First-principles data

tetragonal RuFeLaBaO6 [I-4]; MACE-MPA-0 (machine-learned potential); V/N: 13.0 Å3/atom
BaSi2 [P4332]; vdW-DF3-opt2; enthalpy of formation: -0.41 eV atom⁻¹; vs expt.: BaSi2 (Pnma): formation enthalpy -140 kJ/mol (powder, Knudsen effusion vapour pressures)